Computed values

Experimentally, CaSO4 (orthorhombic, Cmcm) has a density of 2.96 g/cm³ (298 K).
Q: What does PBEsol give for CaSO$_4$ (space group Pmn2$_1$)?
A: The calculated density is 2.953 g/cm3, the average nearest-neighbor distance is 1.618 Å, the unit-cell edge length a is 6.867 Å, the b is 4.740 Å, the c-axis lattice parameter is 4.704 Å and the average of the 6 shortest interatomic distances from the Ca site is 2.433 Å.

Q: What does PBEsol give for NbBiNa$_2$O$_6$ (space group R3)?
A: The electron effective mass m* is 0.49 m0.

Task: estimate the PBEsol result for In2AsSb (space group P3m1).
Answer: unit-cell edge length a 4.449 Å, c-axis lattice parameter 7.327 Å, calculated density 5.637 g/cm3 and average nearest-neighbor distance 2.689 Å

In the lab, Ni (Fm-3m) shows a volume of 10.94 Å³/atom (293 K, diffraction).
Task: estimate the PBEsol result for γ-Ni.
Answer: mean atomic volume 10.4 A^3/atom

Task: estimate the PBEsol result for Ti$_2$LaS$_4$I (space group P4/mmm).
Answer: calculated density 3.969 g/cm3, average nearest-neighbor distance 2.471 Å, unit-cell edge length a 4.696 Å, c-axis lattice parameter 9.292 Å and average of the 8 shortest interatomic distances from the La site 2.932 Å

Q: What does PET-MAD-S 1.6 (machine-learned potential) give for Al$_3$InN$_4$ (space group Cm) (uniaxial strain ∥ [010]: -1.5%)?
A: The mean atomic volume is 11.5 A^3/atom.

Q: What does PBE give for FeCo2Mn2 (space group I4/mmm)?
A: The calculated density is 8.777 g/cm3, the average nearest-neighbor distance is 2.418 Å, the unit-cell edge length a is 2.460 Å, the c-axis lattice parameter is 17.73 Å and the average of the 12 shortest interatomic distances from the Mn site is 2.471 Å.

Q: What does PBEsol give for beta-AlLi (biaxially strained by +2% in the (111) plane, cell otherwise fixed)?
A: The electronic DOS in a window of about ±0.2 eV centered on the Fermi energy is 0.182 states/eV per atom, the average Fermi velocity is 5.618 10⁵ m/s, the E(ε) − E(0) is 4.560 meV per atom and the avg. in-plane stress (+ = tension) is 2.436 GPa.

Q: What does PBEsol give for BaSiO$_3$ (space group Amm2) (biaxially strained by +2% in the (001) plane, cell otherwise fixed)?
A: The computed E$_g$^dir is 3.127 eV.

Q: What does PBE give for A15 Cr$_3$Si (at 16 GPa)?
A: The electronic DOS in a window of about ±0.2 eV centered on the Fermi energy is 0.659 states/eV per atom.

Task: estimate the PBE result for AlGaN$_2$ (space group Pmn2$_1$) (+2.4% strain along [100], no Poisson relaxation).
Answer: computed band gap 2.64 eV

Task: estimate the PBE+D3(BJ) result for GaInSe$_2$ (space group P$\bar{3}$m1) (biaxial ε$_∥$ = -2.4%, (0001) plane).
Answer: mean atomic volume 26.0 A^3/atom